DFT results

crystal & symmetry & case & measured & functional & remark & result \\
\hline
ordered Mg$_{0.25}$Cd$_{0.75}$Te & #160 & - & - & rev-vdW-DF2 & - & calculated direct gap E$_{g}$,dir 0.690 eV \\
delafossite silver indium oxide & - & - & smallest direct gap = 3.0 eV (3-layer polytype, powder, diffuse reflectance) & M08-SO & - & calculated direct gap E$_{g}$,dir 5.417 eV \\
BeCdSe2 & Pmn21 & - & - & DFT-HSE06 & - & calculated direct gap E$_{g}$,dir 2.418 eV \\
gamma-germanium nitride & - & under uniaxial strain of +2% in the [001] direction, other dimensions fixed & - & DFT-HSE06 & - & calculated direct gap E$_{g}$,dir 3.327 eV; uniaxial normal stress (compression negative) 7.915 GPa \\
cadmium sulfide & #136 & -3.6% strain applied along the [110] axis & unstrained CdS (P63mc): band gap = 2.5 eV & GW (G0W0 from HSE06) & - & calculated direct gap E$_{g}$,dir 2.491 eV \\
Zn2SiO4 & I-42d & - & Zn2SiO4 (willemite, R-3): band gap = 5.4 eV & DFT-HSE06 & - & calculated direct gap E$_{g}$,dir 4.761 eV \\
defect chalcopyrite cadmium aluminum selenide & - & - & band gap = 2.95 eV (single crystal, 295 K, transmittance and reflectance) & SOGGA & - & calculated direct gap E$_{g}$,dir 2.045 eV \\
Ba$_{2}$LaO$_{6}$Ta & #12 & - & - & DD-r2SCANH & - & calculated direct gap E$_{g}$,dir 6.131 eV \\
CdCu$_{2}$S$_{4}$Si & #7 & - & CdCu2S4Si (orthorhombic, Pmn21): band gap = 2.45 eV & HSE12s & - & calculated direct gap E$_{g}$,dir 2.827 eV; m$_{h}$* (harmonic average over directions) 0.722 m0 \\
calcium telluride & #194 & at 1.5 GPa, starting from the NiAs-type structure & - & DFT-r2SCAN & - & calculated direct gap E$_{g}$,dir 2.296 eV \\
chalcopyrite copper indium telluride & - & - & band gap = 0.95 eV (chalcopyrite, 298 K) & HISS & - & calculated direct gap E$_{g}$,dir 1.310 eV \\
ordered Sn$_{0.5}$Ge$_{0.5}$S$_{0.5}$Se$_{0.5}$ & #160 & at 0.5 gigapascals & - & DFT-HSE06 & - & calculated direct gap E$_{g}$,dir 0.499 eV \\
Cd$_{2}$Cs$_{2}$SnTe$_{4}$ & #12 & cell parameters taken from Rb$_{2}$SnCd$_{2}$Te$_{4}$ & - & DSH & - & calculated direct gap E$_{g}$,dir 2.071 eV \\
BiKO$_{2}$ & #15 & +3% isotropic strain within the (010) plane & - & B1WC & - & calculated direct gap E$_{g}$,dir 2.754 eV \\
thallium tantalum selenide & #217 & - & - & DD-RSH-CAM & - & calculated direct gap E$_{g}$,dir 2.793 eV \\
ordered Cd$_{0.5}$Zn$_{0.5}$SnAs$_{2}$ & #82 & - & - & DFT-HSE06 & - & calculated direct gap E$_{g}$,dir 0.449 eV; m$_{h}$* (harmonic average over directions) 0.074 m0 \\
ordered In$_{0.5}$Al$_{0.5}$N & #156 & +0.5% strain applied along the [0001] axis & In0.5Al0.5N (alloy, wurtzite, P63mc): optical gap = 2.56 eV (film, sputtered on sapphire, degenerate n-type 10^20-10^21 cm-3, Burstein-Moss shifted) & LAK & - & calculated direct gap E$_{g}$,dir 1.584 eV \\
AsBiCaO$_{6}$ & #149 & -1% isotropic strain within the (11-20) plane & - & WC & - & calculated direct gap E$_{g}$,dir 2.034 eV \\
gallium antimonide & - & - & band gap = 0.8 eV (80 K, optical absorption edge) & PBE0 & - & calculated direct gap E$_{g}$,dir 1.461 eV \\
Cd$_{3}$PbSeTe$_{3}$ & #160 & - & - & r2SCAN0 & - & calculated direct gap E$_{g}$,dir 2.426 eV \\
HTeY & #187 & -2.4% strain applied along the [0001] axis & - & DFT-r2SCAN & - & calculated direct gap E$_{g}$,dir 1.811 eV \\
CsNa2P & R3m & - & - & DFT-HSE06 & - & calculated direct gap E$_{g}$,dir 0.659 eV; m$_{h}$* (harmonic average over directions) 0.713 m0 \\
strontium selenate & #88 & -1.5% isotropic strain within the (001) plane & - & B1WC & - & calculated direct gap E$_{g}$,dir 5.643 eV \\
InN$_{5}$Sc$_{2}$Y$_{2}$ & #107 & - & - & HSEsol & - & calculated direct gap E$_{g}$,dir 1.187 eV; m$_{h}$* (harmonic average over directions) 0.385 m0 \\
ordered InP$_{0.75}$As$_{0.25}$ & #156 & under uniaxial strain of +2.4% in the [0001] direction, other dimensions fixed & - & DFT-HSE06 & - & calculated direct gap E$_{g}$,dir 0.801 eV; strain energy 6.036 meV per atom; uniaxial normal stress (compression negative) 3.006 GPa \\
Mg$_{3}$O$_{4}$V & #13 & under biaxial strain of -3.6% in the (100) plane, other dimensions fixed & - & DFT-PBEsol & - & calculated direct gap E$_{g}$,dir 1.687 eV \\
BaCuFSe & #129 & - & band gap = 3.0 eV (298 K, bulk sample, undoped) & DFT-HSE06 & - & calculated direct gap E$_{g}$,dir 2.633 eV \\
BiIn$_{2}$SbTe$_{6}$ & #6 & -1.5% isotropic strain within the (001) plane & - & HSE06+D3(BJ) & - & calculated direct gap E$_{g}$,dir 0.606 eV \\
CaMg$_{3}$O$_{4}$ & #65 & - & - & DD-r2SCANH & - & calculated direct gap E$_{g}$,dir 7.386 eV \\
scandium(III) sulfide & #167 & - & Sc2S3 (Fddd): band gap = 2.8 eV & DFT-PBEsol & - & calculated direct gap E$_{g}$,dir 1.598 eV \\
plattnerite (lead dioxide) & - & +0.75% strain applied along the [100] axis & - & DFT-HSE06 & - & calculated direct gap E$_{g}$,dir 0.506 eV; strain energy 0.164 meV per atom; uniaxial normal stress (compression negative) 0.533 GPa \\
Ca$_{2}$N$_{2}$S & #15 & +0.8% strain applied along the [010] axis & - & DFT-HSE06 & doubtful & calculated direct gap E$_{g}$,dir 0.520 eV \\